Calculated properties

Q: What does revTPSS give for an atomically thin sheet of Sn₂PtS₅Se [Cm] (2L) (remark: doubtful)?
A: The electron affinity χ is 4.69 eV.

Q: What does DFT (r2SCAN) give for a neutral Ga-site vacancy (next to 4 Au and 8 Rh) in FeRh₄AuGa₂ [P4/mmm] (32-site supercell)?
A: The density of electronic states g(E) within roughly 0.4 eV on either side of the Fermi level is 0.683 states/eV per atom, the spin polarisation near the Fermi level is -17.44 % and the largest atomic spin magnetic moment is 3.327 Bohr magnetons.

Task: estimate the hybrid DFT (HSE06) result for SrAgP [P6₃/mmc].
Answer: cell length a 4.417 Å, cell parameter along the c axis 8.315 Å, density 5.354 g/cm³, average nearest-neighbour interatomic distance 2.797 Å and minimum nearest-neighbour distance 2.550 Å
In the lab, it shows a = 4.409 Å (X-ray diffraction).

Q: What does hybrid DFT (HSE06) give for MnFe₃B₄ [Pmm2]?
A: The density of electronic states g(E) within roughly 0.4 eV on either side of the Fermi level is 0.229 states/eV per atom, the spin polarisation near the Fermi level is -36.22 % and the largest atomic spin magnetic moment is 2.833 Bohr magnetons.

Task: estimate the DFT-PBEsol result for a neutral Al-site vacancy (site 1 of 3) in PtAgCuAl₃ [Pmm2] (24-site supercell).
Answer: density of electronic states g(E) within roughly 0.4 eV on either side of the Fermi level 0.393 states/eV per atom

Task: estimate the rev-vdW-DF2 result for a neutral Pd-site vacancy (site 1 of 3) in PdNi₂Se₂ [C2/m] (40-site supercell).
Answer: density of electronic states g(E) within roughly 0.4 eV on either side of the Fermi level 0.814 states/eV per atom

Task: estimate the PET-OMAD-S (machine-learned potential) result for ordered Ag₂HgSnSe₀.₅S₁.₅Te₂ [Cm].
Answer: Hill shear modulus 12.44 GPa, Young's modulus (Voigt–Reuss–Hill average) 34.24 GPa, maximum phonon frequency at Γ (simulation cell) 297.3 cm^-1, E_mix (ref. Ag₂HgSnSe₂Te₂ and Ag₂HgSnS₂Te₂, both Fmm2) -0.455 meV/atom, Poisson's ratio (Voigt–Reuss–Hill average) 0.377 and aggregate compressional wave velocity V_P 3.141 km s⁻¹

Task: estimate the PET-OMat-S (machine-learned potential) result for ordered PbSe₀.₇₅Te₀.₂₅ [P2₁/m].
Answer: cell volume per atom 31.3 Å^3/atom

Task: estimate the r²SCAN+rVV10 result for LiAgC₂ (112̄0) [P6̄m2] (9.4 Å thin film).
Answer: valence band maximum below the vacuum level 6.02 eV

Task: estimate the DFT (r2SCAN) result for Sc substituting for Sr (4-fold site) in Sr9CaSi6 [C2/m] (1 in 18).
Answer: substitutional energy 0.15 eV

Task: estimate the DFT (r2SCAN) result for a neutral P-site vacancy (site 3 of 4) in ordered AlP₀.₇₅As₀.₂₅ [Amm2] (32-site supercell) (remark: doubtful: the k-mesh, or the interpolation on it, may be too coarse).
Answer: net magnetic moment of the simulation cell (spin only) 0.999 Bohr magnetons and largest atomic spin magnetic moment 0.070 Bohr magnetons

Task: estimate the DFT-PBEsol result for the (100) surface of UCuAs2 [P4/nmm] (7.8 Å film).
Answer: surface energy 1.37 J m⁻²

Q: What does DFT (r2SCAN) give for a neutral Al vacancy (next to 5 Al, 4 Co and 4 Pt) in Co2PtNi2Al5 [P4mm] (40-atom cell, from the pure elements)?
A: The formation energy E_f is 2.11 eV.

Task: estimate the vdW-DF-cx result for Ca₃AgIn₂ [P4/mmm] (remark: doubtful).
Answer: density of electronic states g(E) within roughly 0.2 eV on either side of the Fermi level 0.510 states/eV per atom

Q: What does DFT-PBEsol give for Ti₄Co₂Al₅ [P2/m]?
A: The density of electronic states g(E) within roughly 0.4 eV on either side of the Fermi level is 0.598 states/eV per atom, the Hill shear modulus is 78.40 GPa, the Young's modulus (Voigt–Reuss–Hill average) is 194.8 GPa, the Poisson's ratio (Voigt–Reuss–Hill average) is 0.242, the aggregate compressional wave velocity V_P is 7.189 km s⁻¹ and the isotropic aggregate V_S is 4.193 km s⁻¹.

Task: estimate the HSEsol result for ordered In₀.₂₅Al₀.₇₅As₀.₂₅Sb₀.₇₅ (010) [Cm] (8.7 Å thin film).
Answer: calculated minimum direct band gap 1.758 eV

Task: estimate the DFT (LDA) result for ordered GaTe₀.₅S₀.₅ [P2/m].
Answer: ΔE_f -0.48 eV per atom

Task: estimate the v2-sregTM result for a sheet of SbAt3 [R-3] (1 layer).
Answer: valence band maximum below the vacuum level 5.86 eV

Task: estimate the DFT (r2SCAN) result for rutile WO₂ (remark: doubtful).
Answer: density of electronic states g(E) within roughly 0.2 eV on either side of the Fermi level 0.247 states/eV per atom

Task: estimate the DFT (r2SCAN) result for a neutral B interstitial in Ta3W2Mo3 [R-3m] (32-atom cell).
Answer: density of electronic states g(E) within roughly 0.4 eV on either side of the Fermi level 0.515 states/eV per atom

Task: estimate the DFT-PBEsol result for a neutral Sb self-interstitial in ordered In₀.₆₂₅Al₀.₃₇₅Sb [Cm] (48-site supercell).
Answer: largest host-atom relaxation distance 1.582 Å

Task: estimate the r²SCAN+SOC result for Au substituting for Pd in Rh2Pd [P-3m1] (1 in 9).
Answer: density of electronic states g(E) within roughly 0.4 eV on either side of the Fermi level 1.518 states/eV per atom

Q: What does DFT (LDA) give for a neutral S-site vacancy (site 2 of 2) in BaCu₂GeS₄ [P3₁21] (pure-element reservoirs, 24-atom supercell) (remark: doubtful: it includes the strain energy of another functional's geometry)?
A: The formation energy E_f is 2.35 eV.

Task: estimate the DFT (r2SCAN) result for Ga substituting for Al (site 2 of 5) in CoAl7 [P2/m] (1 in 28).
Answer: density of electronic states g(E) within roughly 0.4 eV on either side of the Fermi level 0.426 states/eV per atom

Task: estimate the r²SCAN+D3(BJ) result for B-site Ge in Be₂H₄BNO₃F₂ [R3] (1/4 substitution).
Answer: substitutional energy 4.54 eV

Task: estimate the DFT-PBEsol result for Al-site Sc (6-fold site) in Cu₂Al₃ [P3̄m1] (1/27 substitution).
Answer: density of electronic states g(E) within roughly 0.4 eV on either side of the Fermi level 0.315 states/eV per atom

Q: What does rVV10 give for an atomically thin sheet of HfPt₄S₄Se₆ [C2/m] (1-layer)?
A: The electron affinity χ is 4.77 eV.

Q: What does hybrid DFT (HSE06) give for Mn substituting for Mg in Ca3Mg2Ag [P4/mmm] (1 in 8)?
A: The density of electronic states g(E) within roughly 0.4 eV on either side of the Fermi level is 0.634 states/eV per atom, the spin polarisation near the Fermi level is -1.45 %, the net magnetic moment of the simulation cell (spin only) is 4.767 Bohr magnetons and the largest atomic spin magnetic moment is 4.948 Bohr magnetons.

Q: What does v2-sregTM give for a neutral Au self-interstitial in Sr₂Au₃Ga₆ [P31m] (33-site supercell)?
A: The density of electronic states g(E) within roughly 0.4 eV on either side of the Fermi level is 0.406 states/eV per atom.

Q: What does hybrid DFT (HSE06) give for a neutral In-site vacancy (site 1 of 2) in ordered In₀.₄Ga₀.₆P₀.₈Sb₀.₂ [P1] (30-site supercell) (remark: doubtful)?
A: The net magnetic moment of the simulation cell (spin only) is 1 Bohr magnetons.

Q: What does MACE-MPA-0 (machine-learned potential) give for NbRu4CuAl4 [Amm2]?
A: The Hill shear modulus is 100.0 GPa, the Young's modulus (Voigt–Reuss–Hill average) is 257.4 GPa, the Poisson's ratio (Voigt–Reuss–Hill average) is 0.286, the aggregate compressional wave velocity V_P is 6.513 km s⁻¹, the isotropic aggregate V_S is 3.564 km s⁻¹ and the θ_D from elastic constants is 489.8 K.

Q: What does DFT (LDA) give for a neutral Y-site vacancy in a sheet of YI₃ (32-site supercell) (remark: doubtful)?
A: The work function Φ is 6.07 eV.